First-principles data

compound & space group & system & observed & method & remark & result \\
\hline
monoclinic CrSr$_{2}$OF$_{6}$ & Cc & - & - & PBE+U & - & highest spin magnetic moment among all atomic sites 2.280 μ_B \\
Hf2TiVO8 & C2/m & -0.8% biaxial strain in the (001) plane & - & GGA-PBE & - & highest spin magnetic moment among all atomic sites 0.947 μ_B \\
rutile manganese(II) fluoride & - & - & ordered moment = 5 μB (rutile, for Mn) & LDA+U & - & highest spin magnetic moment among all atomic sites 4.525 μ_B \\
hexagonal perovskite rubidium nickel chloride & - & -3% (0001) biaxial strain & unstrained RbNiCl3 (P63/mmc): ordered moment = 1.3 μB (for Ni, at a low temperature, by neutron scattering) & GGA-PBEsol & - & highest spin magnetic moment among all atomic sites 1.407 μ_B; energy difference ΔE with respect to the unstrained lattice 7.629 meV atom⁻¹; ⟨σ$_{∥}$⟩ (tension positive) -1.699 GPa \\
Sc2Ni2N3Cl3 & P-6m2 & - & - & r2SCAN meta-GGA & - & highest spin magnetic moment among all atomic sites 1.570 μ_B \\
tetragonal Pd$_{4}$EuC$_{4}$ & P4$_{2}$/nmc & - & - & PBE+U & - & highest spin magnetic moment among all atomic sites 6.680 μ_B \\
BaSrMn2O6 & P-6m2 & spins ferromagnetic & - & GGA-PBE & - & highest spin magnetic moment among all atomic sites 2.445 μ_B \\
cubic FePt & Pm-3m & - & FePt (CuAuI type, P4/mmm): ordered moment = 2.8 μB (for Fe, 300 K, atomically ordered) & r2SCAN+rVV10 & not the ground state & highest spin magnetic moment among all atomic sites 3.273 μ_B \\
Mn4BO7 & P63 & - & - & r2SCAN meta-GGA & - & highest spin magnetic moment among all atomic sites 4.290 μ_B \\
La2Co3Ni9P7 & P-6 & - & - & GGA-PBE & - & highest spin magnetic moment among all atomic sites 0.000 μ_B \\
rhombohedral Ti$_{2}$NiCoO$_{6}$ & R3 & uniaxial ε_[0001] = +3.6%, ε$_{⊥}$ = 0 & - & r2SCAN meta-GGA & not the ground state & highest spin magnetic moment among all atomic sites 2.542 μ_B; energy difference ΔE with respect to the unstrained lattice 10.87 meV atom⁻¹; σ$_{uniaxial}$ (tensile > 0) 9.411 GPa \\
Li2FeP2S6 & P312 & - & - & GGA-PBEsol & - & highest spin magnetic moment among all atomic sites 3.222 μ_B \\